MgO2Zn (space group Pm), [001]–[010] shear strain: +0.75% | HSE06@PBE | calculated lowest direct bandgap 3.435 eV; vs experiment: MgO2Zn (alloy, P63mc): band gap 4.5 eV (film)
N3Sc2Y (space group P-3m1) | DFT-LDA | Fermi-level density of states 0.023 states/eV per atom
TaTe2 (space group P63/mmc) | PBE+D3(BJ) | ρλ along the c-axis 42.81 10⁻¹⁶ Ω m²
Cl6Cs2GePb (space group P4/mmm) | DFT-LDA (remark: doubtful: it includes the strain energy of another functional's geometry) | formation energy per atom -1.7 eV per atom
W2Se3Te (space group P3m1), P3m1 order with 24% unlike pairs | HSE06@PBE | calculated band-gap energy 1.3 eV
CoNiO6Sr2 (space group P4/mmm), (100) plane strained biaxially by -3.6% | PET-OMat-S (machine-learned potential) | strain energy 23.67 meV per atom | average in-plane normal stress (+ tensile, − compressive) -9.443 GPa
AlNbO4 (space group P-4m2), pressurized to 20 GPa | PBE0@PBE | calculated band-gap energy 5.1 eV
Cd7Si (space group P4/mmm), +0.5% uniaxial deformation along [001] | DFT (PBEsol) | atomic volume 21 A^3/atom
La2MnSb4 (space group P-4m2), [100]–[001] shear strain: +3.6% | DFT (PBEsol) | net magnetic moment μ 0.0 μ_B/atom
Ge2Si5Sn (space group R3m) | GFN1-xTB (tight binding) | calculated band-gap energy 0.0 eV
Y3AlO6 (space group R3) | DFT (PBEsol) | atomic volume 12 A^3/atom
AuCuI2 (space group P3m1) | DFT (PBE) | effective mass of electrons 0.07 m_e
GaInO7Zn4 (space group P63/mmc), (0001) plane strained biaxially by +2.4% | DFT (PBE) | effective mass of electrons 0.16 m_e
MoW5 (space group Cmmm) | EAM (force field) | atomic volume 16 A^3/atom
N6TiW5 (space group P-31m) | r2SCAN meta-GGA | electronic DOS in a window of about ±0.4 eV centered on the Fermi energy 0.416 states/eV per atom
FeMg2O6V (space group P4/mmm) | DFT (PBEsol) | atomic volume 10 A^3/atom